Simulation summary

Ga₃O₆Sc (P3̄m1, #164) was studied in PBE, where its electron effective mass equals 0.28 m_e.
Al₁₂Co₂Sr₁₃ (C2/m, #12) was studied in PBE, where its largest spin moment on one atom equals 1.150 μB.
Within LDA, MnRu (Amm2) is found to have a density of states within about 0.4 eV of the Fermi level of 1.035 states/eV per atom.
Within MACE-MPA-0 (machine-learned potential), Li₇S₆Ta (R3, #146) is found to have a lowest optical phonon at the zone centre (negative if imaginary) of 93.82 cm⁻¹.
A freestanding sheet of Sb₂SeTe₂ was studied in HSE06 (remark: doubtful), where its electron affinity equals 4.51 eV.
In the lab, unstrained TaGe2 (P6222) shows a volume of 15.79 Å³/atom (diffraction). CrSi2-type tantalum digermanide (+0.75% (0001) biaxial strain) was studied in PW91, where its volume equals 16.8 Å³/atom.
Within PBE, C₃MoNbTa₂ (R3m, #160) (at a pressure of 10 GPa) is found to have a volume of 11.8 Å³/atom.
Within LDA, SiO2 (Ama2) (+2% biaxial strain in the (100) plane) is found to have a hole mass (harmonic mean over directions) of 3.482 m_e.
AlCu (R3̄m, #166) was studied in SevenNet-0 (machine-learned potential) (remark: without LO-TO splitting), where its highest zone-center phonon equals 317 cm-1.
Ni2PtCuAl2 (P-4m2) was studied in PBEsol, where its lattice constant a equals 4.130 Å, its lattice constant c equals 5.278 Å, its density equals 7.931 g/cm³ and its mean distance to the nearest neighbour equals 2.416 Å.
Within SevenNet-0 (machine-learned potential), nickel orthotellurate (Ni₃TeO₆) (R3, #146) (-1% (0001) biaxial strain) is found to have an energy relative to the unstrained cell of 1.704 meV/atom and a mean in-plane stress, positive in tension of -2.554 GPa.
Within PBE, NiPt6Ge (P4/mmm) (remark: doubtful: it includes the strain energy of another functional's geometry) is found to have a formation energy of -0.09 eV/atom.